LiKTe (P4/nmm, No. 129) | vdW-DF-C09 | volume: 29.2 Å³/atom [observed: volume = 30.12 Å³/atom (diffraction)]
L12 Al3Lu | GGA-PBEsol (remark: doubtful) | mean Fermi velocity: 7.850 10⁵ m/s
AlSc2N3 (P-3m1, No. 164) | GGA-PBEsol | density: 4.315 g/cm³ | mean distance to the nearest neighbour: 2.152 Å | lattice constant a: 3.074 Å | lattice constant c: 7.473 Å | mean distance from the Al site to its 6 nearest neighbours: 2.102 Å
Ti2NbRu3 (P4/mmm) | PET-OMAD-S (machine-learned potential) | elastic constant C44: 84.71 GPa | Poisson's ratio (Hill average): 0.324 | longitudinal speed of sound in a polycrystal: 5.963 km/s | transverse speed of sound in a polycrystal: 3.043 km/s | elastic Debye temperature: 415.8 K
Nb (Im-3m, No. 229), at 6 GPa | GFN1-xTB (tight binding) | volume: 18.1 Å³/atom [observed: Nb (Im-3m) at ambient pressure: volume = 18.56 Å³/atom (diffraction)]
Bi2Mg2Ba (P-3m1, No. 164) | PET-OMAD-S (machine-learned potential) (remark: without LO-TO splitting) | highest zone-center phonon: 217 cm-1
YLiS2 (R-3m, No. 166) | LDA | calculated band gap: 1.59 eV
elpasolite BiAgCs2Cl6 | GGA-PBEsol | bulk modulus: 30 GPa
D022 Al3V (I4/mmm, No. 139), +2% biaxial strain in the (001) plane | GGA-PBE | mean Fermi velocity: 2.104 10⁵ m/s
ordered Si0.5Ge0.5 (P-6m2, No. 187), -1.2% biaxial strain in the (10-10) plane | GW (G₀W₀@PBE) | calculated smallest direct gap: 0.993 eV
rock-salt BaTe (Fm-3m), +1.5% uniaxial strain along [001], other dimensions held | PBE0@PBE | calculated smallest direct gap: 3.299 eV
Ir3Mo (P-6m2, No. 187) | LDA (VWN) | density of states within about 0.2 eV of the Fermi level: 0.847 states/eV per atom | mean Fermi velocity: 4.737 10⁵ m/s
antifluorite Li2Te (Fm-3m, No. 225), +1.2% uniaxial strain along [111] | HSE | calculated smallest direct gap: 3.921 eV
H-phase Ti2CS | GGA-PBEsol | lattice constant a: 3.166 Å | lattice constant c: 11.14 Å | density: 4.801 g/cm³ | mean distance to the nearest neighbour: 2.224 Å | shortest distance from S to its first shell of neighbours: 2.479 Å | longest distance from S to its first shell of neighbours: 2.479 Å [observed: a = 3.209, c = 11.21 Å (Ti4C2S2 type, 298 K), density = 4.62 g/cm³ (theoretical density from lattice parameters)]
OsTi (Pm-3m, No. 221), on the lattice of HfOs | GGA-PBE | density of states within about 0.2 eV of the Fermi level: 0.195 states/eV per atom | mean Fermi velocity: 6.099 10⁵ m/s
GaBAs2 (P-4m2, No. 115), -2.4% biaxial strain in the (001) plane | r²SCAN | volume: 17.4 Å³/atom
Nb2TaHfC4 (I-4m2, No. 119) | PW91 | density of states within about 0.2 eV of the Fermi level: 0.305 states/eV per atom
Al2CuAg (Pmm2, No. 25) | GGA-PBEsol | bulk modulus: 114 GPa
diamond-cubic Ge (Fd-3m), at 0.5 GPa | GGA-PBEsol | bulk modulus: 70 GPa [observed: Ge (Fd-3m) at ambient pressure: bulk modulus = 74.9 GPa (298 K)]
ScAlN2 (P-4m2), +1.5% biaxial strain in the (100) plane | GGA-PBEsol | hole mass (harmonic mean over directions): 1.865 m_e | energy relative to the unstrained cell: 5.514 meV/atom | mean in-plane stress, positive in tension: 4.906 GPa
rock salt CsH | PET-OMAD-S (machine-learned potential) (remark: without LO-TO splitting) | highest zone-center phonon: 388 cm-1
MoTi2 (P-3m1, No. 164), on the lattice of W2Mo | GGA-PBEsol | density of states within about 0.2 eV of the Fermi level: 1.344 states/eV per atom | mean Fermi velocity: 2.742 10⁵ m/s | Drude plasma energy (mean over directions): 4.970 eV | Drude plasma energy (in the basal plane): 4.295 eV | Drude plasma energy (along c): 6.101 eV | resistivity times mean free path, ρλ (mean over directions): 7.470 10⁻¹⁶ Ω m²
C15 ZrV2 (Fd-3m) | GGA-PBEsol | density: 6.713 g/cm³ | mean distance to the nearest neighbour: 2.713 Å | lattice constant a: 7.257 Å | mean distance from the V site to its 6 nearest neighbours: 2.566 Å [observed: density = 6.4 g/cm³, a = 7.439 Å (C15)]
VZrC2 (P4/mmm, No. 123) | SevenNet-l3i5 (machine-learned potential) | bulk modulus: 234 GPa
NiTiGe half-Heusler | GGA-PBE | formation energy: -0.69 eV/atom
ordered In0.5Al0.5P (P-4m2, No. 115), -2.4% uniaxial strain along [100] | GGA-PBEsol | calculated smallest direct gap: 1.542 eV [observed: In0.5Al0.5P (alloy, F-43m): smallest direct gap = 2.69 eV (film, 5 K)]
ZnSiN2 (R3m, No. 160) | SevenNet-l3i5+D3(BJ) (machine-learned potential) | volume: 10.5 Å³/atom
LiNi2Si (Fm-3m) | GGA-PBEsol (remark: without LO-TO splitting) | highest zone-center phonon: 519 cm-1
cubic perovskite CsCaF3 (Pm-3m) | GGA-PBEsol | lattice constant a: 4.491 Å | density: 4.216 g/cm³ | mean distance to the nearest neighbour: 2.432 Å [observed: a = 4.522 Å (perovskite, cubic or pseudocubic cell)]
W2TaTi (Cmm2, No. 35) | r²SCAN | Poisson's ratio (Hill average): 0.368 | longitudinal speed of sound in a polycrystal: 4.502 km/s | transverse speed of sound in a polycrystal: 2.057 km/s | elastic Debye temperature: 270.8 K
MgAg2Sc (Fm-3m, No. 225) | PET-OMAD-S (machine-learned potential) | formation energy: -0.29 eV/atom
fluorite-type LuH2 (Fm-3m), at 4 GPa | GGA-PBEsol | density of states within about 0.2 eV of the Fermi level: 0.187 states/eV per atom | mean Fermi velocity: 7.297 10⁵ m/s | Drude plasma energy (mean over directions): 5.231 eV | resistivity times mean free path, ρλ (mean over directions): 13.39 10⁻¹⁶ Ω m²